Computed values

Formula & Space group & Case & Theory & Result & measured \\
\hline
RuAgZn2 & P4/mmm & - & vdW-DF3-opt1 & density of states within about 0.2 eV of the Fermi level 0.402 states/eV per atom; mean Fermi velocity 4.519 10⁵ m/s & - \\
cubic V₂MoFe & Fm3̄m & on the lattice of V2CrFe & r2SCAN meta-GGA & density of states within about 0.2 eV of the Fermi level 0.368 states/eV per atom; largest spin moment on one atom 0.000 μB & - \\
tetragonal YCu₃P & P4mm & - & r2SCAN meta-GGA & density of states within about 0.2 eV of the Fermi level 0.325 states/eV per atom; Drude plasma energy (mean over directions) 4.430 eV; Drude plasma energy (in the basal plane) 4.277 eV; Drude plasma energy (along c) 4.721 eV; resistivity times mean free path, ρλ (mean over directions) 16.65 10⁻¹⁶ Ω m²; resistivity times mean free path, ρλ (in the basal plane) 16.31 10⁻¹⁶ Ω m² & - \\
trigonal Al₂B & P3̄m1 & - & HSE06 hybrid DFT & density of states within about 0.2 eV of the Fermi level 0.226 states/eV per atom & - \\
AlPtNiZn & I-4m2 & - & r2SCAN meta-GGA & density of states within about 0.2 eV of the Fermi level 0.300 states/eV per atom; mean Fermi velocity 7.910 10⁵ m/s; Drude plasma energy (mean over directions) 6.828 eV; Drude plasma energy (in the basal plane) 5.611 eV; Drude plasma energy (along c) 8.769 eV; resistivity times mean free path, ρλ (mean over directions) 10.52 10⁻¹⁶ Ω m² & - \\
tetragonal YNi₂B₂C & I4/mmm & +2.4% biaxial strain in the (100) plane, other dimensions held & r²SCAN+rVV10 & density of states within about 0.2 eV of the Fermi level 0.531 states/eV per atom & - \\
cubic MgCoSb & F4̄3m & - & HSE06 hybrid DFT & density of states within about 0.2 eV of the Fermi level 0.597 states/eV per atom; mean Fermi velocity 6.805 10⁵ m/s & - \\
Heusler NbNi2Ga & Fm-3m & - & HSE06 hybrid DFT & density of states within about 0.2 eV of the Fermi level 0.364 states/eV per atom; mean Fermi velocity 4.942 10⁵ m/s & - \\
monoclinic Pb₂SiGe₃ & Cm & - & HSE06 hybrid DFT & density of states within about 0.2 eV of the Fermi level 0.046 states/eV per atom & - \\
Hf2TiSSe5 & Cm & at 6 GPa & rVV10 & density of states within about 0.2 eV of the Fermi level 0.187 states/eV per atom & - \\
tetragonal Hf₂PdNi₃Al₂ & P4̄m2 & - & HISS+SOC & density of states within about 0.2 eV of the Fermi level 0.439 states/eV per atom & - \\
tetragonal MoGaAs & P4/nmm & - & r2SCAN meta-GGA & density of states within about 0.2 eV of the Fermi level 0.111 states/eV per atom & - \\
orthorhombic Mo₂VSi₆ & C222 & - & HSE06 hybrid DFT & density of states within about 0.2 eV of the Fermi level 0.235 states/eV per atom & - \\
tetragonal BaRuRhP₂ & I4̄m2 & - & LAK & density of states within about 0.2 eV of the Fermi level 0.338 states/eV per atom & - \\
B2 VRu & Pm3̄m & +3% biaxial strain in the (110) plane & GW (G0W0@PBE) & density of states within about 0.2 eV of the Fermi level 1.806 states/eV per atom; mean Fermi velocity 2.528 10⁵ m/s & - \\
cubic CoPt₃ & Pm3̄m & - & DFT (PBEsol) & density of states within about 0.2 eV of the Fermi level 1.368 states/eV per atom; mean Fermi velocity 3.235 10⁵ m/s; spin polarisation near the Fermi level -38.78 %; largest spin moment on one atom 1.944 μB & ordered moment 1.64 μB (for Co, polarized neutron diffraction) \\
tetragonal Hf₃Se₂ & I4/mmm & on the lattice of Hf3Te2 & r²SCAN+D3(BJ) & density of states within about 0.2 eV of the Fermi level 0.300 states/eV per atom & - \\
gupeiite (Fe₃Si) & - & -3.6% uniaxial strain along [110], other dimensions held & HSE06 hybrid DFT & density of states within about 0.2 eV of the Fermi level 0.231 states/eV per atom; spin polarisation near the Fermi level 2.93 %; largest spin moment on one atom 2.907 μB & unstrained Fe3Si (DO3, Fm-3m): ordered moment 2.3 μB (for Fe, B site, neutron diffraction) \\
SmOsGe3 & I4mm & - & r2SCAN meta-GGA & density of states within about 0.2 eV of the Fermi level 0.823 states/eV per atom; spin polarisation near the Fermi level 53.59 %; largest spin moment on one atom 5.279 μB & - \\
cubic PdZn₂ & Fm3̄m & - & HSE06 hybrid DFT & density of states within about 0.2 eV of the Fermi level 0.268 states/eV per atom; mean Fermi velocity 12.70 10⁵ m/s & - \\
monoclinic PbSi₃C₆ & Cm & at 10 GPa & DFT (PBEsol) & density of states within about 0.2 eV of the Fermi level 0.184 states/eV per atom & - \\
Ni4TeS3 & Pm & +1.5% uniaxial strain along [100] & TM & density of states within about 0.2 eV of the Fermi level 0.740 states/eV per atom & - \\
rhombohedral Sn₇Si & R3m & +0.75% biaxial strain in the (11-20) plane & DFT (PBEsol) & density of states within about 0.2 eV of the Fermi level 0.084 states/eV per atom; energy relative to the unstrained cell 0.987 meV/atom; mean in-plane stress, positive in tension 0.624 GPa & - \\
Zr2GaC & R-3m & - & WC & density of states within about 0.2 eV of the Fermi level 0.347 states/eV per atom; mean Fermi velocity 5.043 10⁵ m/s; energy relative to the R3m structure -17.11 meV/atom & - \\